Nb6Ni16Si7 G phase: calculated and measured properties

Lattice constant a: calculated: DFT-PBE 11.26 Å | lab: 11.24 Å (G phase, Mg6Mn23 type); 11.249 Å (Th6Mn23 type (G phase)); 11.244 Å (powder X-ray diffraction)